r2SCAN run on LuAu2AgGa2 in P-3m1, trigonal finished: heat of formation = -0.49 eV/atom
HISS run on IrNiPb4 in P4/mmm, tetragonal finished: lowest zone-center optical phonon frequency (negative if imaginary) = 40.16 1/cm
LDA (VWN) run on MgCd2SSe2 in P3m1, trigonal (remark: doubtful: the gap is so narrow that the bands may be crossed or inverted) finished: theoretical energy gap = 0.03 eV
r2SCAN run on Zr2NiGe in P21/m, monoclinic finished: mean atomic volume = 17.9 Å³/atom
LDA run on CuInSe2 in P3m1 (remark: without LO-TO splitting) finished: highest-frequency Γ mode without LO–TO splitting = 235 1/cm [experimental value: CuInSe2 (I-42d): highest zone-centre phonon 212 cm⁻¹ (unpolarised far-infrared reflectivity)]
SOGGA run on Au8Sn in I4/mmm, tetragonal (remark: doubtful) finished: average DOS within approximately ±0.2 eV of the Fermi level = 0.290 states/eV per atom
AM05 run on ordered Ge0.5Si0.5O2 in P2221, orthorhombic finished: mean atomic volume = 15.8 Å³/atom
PBEsol run on Sr2AlGa3S4Se4 in Pm, monoclinic finished: electron effective mass m* = 0.47 m_e
LDA run on Ba2ScLiO4 in P4/mmm, tetragonal finished: mean atomic volume = 16.1 Å³/atom
HSE06 run on VPtGe in P21/m, +4.5% biaxial strain in the (100) plane, other dimensions held finished: average DOS within approximately ±0.2 eV of the Fermi level = 0.391 states/eV per atom, E_strained − E_unstrained = 74.48 meV per atom, mean in-plane normal stress in the tension-positive convention = 16.34 GPa
PET-OMAD-S (machine-learned potential) run on calcium pyrovanadate in C2/m, monoclinic (remark: without LO-TO splitting) finished: highest-frequency Γ mode without LO–TO splitting = 911 1/cm
r2SCAN run on RhCuAl4 in R-3m, rhombohedral finished: ab-plane electron-phonon resistivity at 300 K = 8.547 micro-ohm cm, phonon-limited electrical resistivity ρc at 300 K = 11.03 micro-ohm cm, electron-phonon coupling strength λ = 0.391, electronic MFP λe (T = 300 K) = 11.68 nm
PBEsol run on BaInPdCd in R3m, rhombohedral finished: B0 = 45 GPa
r2SCAN run on CuIn3P2Te2 in P-4m2 finished: lowest zone-center optical phonon frequency (negative if imaginary) = 44.18 1/cm
PET-OMAD-S (machine-learned potential) run on Hf2ScN in P63/mmc, -1.2% uniaxial strain along [11-20] (remark: without LO-TO splitting) finished: highest-frequency Γ mode without LO–TO splitting = 511 1/cm
r2SCAN run on Pd3Se2 in R32, rhombohedral, at 5 GPa finished: volumetric strain = -4.410 %